Calculated properties

Task: estimate the r2SCAN meta-GGA result for neutral Nb(Lu) (site 2 of 2) in lutetium tantalum niobium oxide (Lu2TaNbO8) [P2, monoclinic] (cell size N_atoms = 24).
Answer: mean radial displacement of the defect's first coordination shell (positive outward) -0.029 Å and maximum atomic displacement in the host lattice 0.071 Å

Task: estimate the DFT (PBEsol) result for hcp copper(10-11) (thickness t = 7.9 Å).
Answer: work function Φ 4.7 eV
Experimentally, Cu (Fm-3m) has a work function of 4.4 eV (solid, thermionic emission).

Task: estimate the r2SCAN meta-GGA result for hexagonal close-packed lanthanum(10-10) (thickness t = 6.3 Å).
Answer: theoretical energy band gap 0.0 eV
When bulk La (Fm-3m) is measured, the band gap is 0 eV (a metal, no gap).

Q: What does DFT (PBE) give for intermetallic MoNi(110) [P4/nmm, tetragonal] (thickness t = 11.1 Å)?
A: The mean density of states in a window of roughly ±0.2 eV centred on EF is 1.294 states/eV per atom.

Task: estimate the optB88-vdW result for Ag(Cd) in cadmium zinc sulfide (CdZnS2) [P3m1, trigonal] (on 1 of 9 sublattice sites) (remark: doubtful).
Answer: cell spin magnetic moment 0.483 Bohr magnetons and largest atomic spin magnetic moment 0.087 Bohr magnetons

Task: estimate the DFT (PBE) result for a neutral Se vacancy (4-fold site) in a sheet of SrHfSe6 (32-atom cell).
Answer: thickness d from the bottommost to the topmost atom 8.957 Å, mean radial displacement of the defect's first coordination shell (positive outward) 0.068 Å and maximum atomic displacement in the host lattice 0.147 Å

Task: estimate the DFT (PBEsol) result for the (010) surface of CoFe [P21/m] (11.8 Å film).
Answer: surface formation energy 2.7 J/m²

Q: What does r2SCAN meta-GGA give for Zn5S2Te3(11-20) [R3m, rhombohedral] (thickness t = 6.1 Å)?
A: The theoretical energy band gap is 2.2 eV.

Task: estimate the PBE+D3(BJ) result for Sn(Ga) in gallium(II) sulfide [R-3m, rhombohedral] (on 1 of 14 sublattice sites).
Answer: cell spin magnetic moment 0.968 Bohr magnetons and largest atomic spin magnetic moment 0.119 Bohr magnetons

Task: estimate the DFT-LDA result for alpha-nickel monosulfide(11-20) (thickness t = 5.1 Å).
Answer: surface formation energy 0.9 J/m²

Q: What does PBE+D3(BJ) give for a 2D sheet of BiSbSeTe2 [R3m, rhombohedral] (3 layers thick)?
A: The ⟨dNN⟩ is 3.009 Å, the thickness d from the bottommost to the topmost atom is 26.89 Å and the mean spacing of neighbouring layers is 9.876 Å.

Q: What does DFT-LDA give for SiGe7 [R3, rhombohedral]?
A: The theoretical energy band gap is 0.0 eV.

Q: What does DFT-LDA give for TaMoSe3Te [P3m1] (remark: doubtful)?
A: The mean density of states in a window of roughly ±0.4 eV centred on EF is 0.444 states/eV per atom.

Q: What does PET-OMAD-S (machine-learned potential) give for the (010) surface of yttrium aluminum nitride (YAl3N4) [Cm, monoclinic] (thickness t = 8.2 Å)?
A: The surface formation energy is 1.3 J/m².

Q: What does SCAN give for a neutral Al vacancy (site 3 of 3) in Al2O3 [R-3] (40-atom cell)?
A: The cell spin magnetic moment is 3 Bohr magnetons and the largest atomic spin magnetic moment is 0.587 Bohr magnetons.

Task: estimate the DFT (PBEsol) result for MnP-type platinum silicide(001) (thickness t = 9.0 Å).
Answer: work function Φ 4.8 eV
In experiments on PtSi (Pnma), the work function is 4.97 eV.

Q: What does r2SCAN meta-GGA give for a 2D sheet of gallium(II) selenide?
A: The electron affinity is 3.6 eV.

Task: estimate the optB88-vdW result for intermetallic Ag3In(100) [C2/m, monoclinic] (thickness t = 10.1 Å).
Answer: work function Φ 4.2 eV

Q: What does r2SCAN meta-GGA give for a 2D sheet of carbon [R-3m, rhombohedral] (2 layers thick) (remark: doubtful)?
A: The work function Φ is 4.3 eV.
When C (graphene, P63/mmc) is measured, the work function is 4.6 eV (monolayer).

Task: estimate the PET-MAD-S 1.6 (machine-learned potential) result for a 2D sheet of ScSbSeSTe.
Answer: ΔE_mix vs. isostructural 2D ScSbSe2Te and 2D ScSbS2Te -0.517 meV per atom

Task: estimate the PET-OMat-S (machine-learned potential) result for InGa4Al3SbAs7 [Pm, monoclinic].
Answer: cell volume per atom 25 Å^3/atom

Task: estimate the DFT (PBEsol) result for intermetallic MnFe2Ni9(0001) [P-3m1, trigonal] (thickness t = 12.1 Å).
Answer: ⟨dNN⟩ 2.442 Å, geometric slab thickness excluding atomic radii 10.03 Å and closest atom–atom distance 2.423 Å

Task: estimate the HSE06@PBE result for the (010) surface of YNbO4 [Imm2] (13.2 Å film).
Answer: theoretical minimum vertical band gap 5.479 eV
In the lab, bulk YNbO4 (C2/c) shows an optical gap of 4.3 eV (luminescence excitation spectrum).

Q: What does DFT (PBE) give for a 2D sheet of epsilon-molybdenum(VI) oxide (1-layer)?
A: The ionization potential is 8.4 eV.
Experimentally, MoO3 (Pnma) has an ionisation energy of 9.5 eV.